Calculated properties

Compound & Space group & Case & Functional & Atomic volume [Å3/atom] & experiment \\
\hline
ZrCo$_{2}$Si$_{2}$ & I4/mmm, no. 139 & - & LDA & 12.8 & - \\
SnTiSi$_{2}$O$_{8}$ & P3, no. 143 & P3-type order, 88% pairs of dissimilar atoms & GGA-PBE & 20.8 & - \\
Ni$_{6}$BSi$_{2}$ & P$\bar{6}$2m, no. 189 & -1% equibiaxial strain in (0001) & GGA-PBE & 10.3 & unstrained Ni6BSi2 (P-62m): volume = 10.38 Å³/atom (diffraction) \\
Ni$_{4}$DyAs$_{2}$ & P4$_{2}$/mnm, no. 136 & - & GGA-PBE & 14.1 & - \\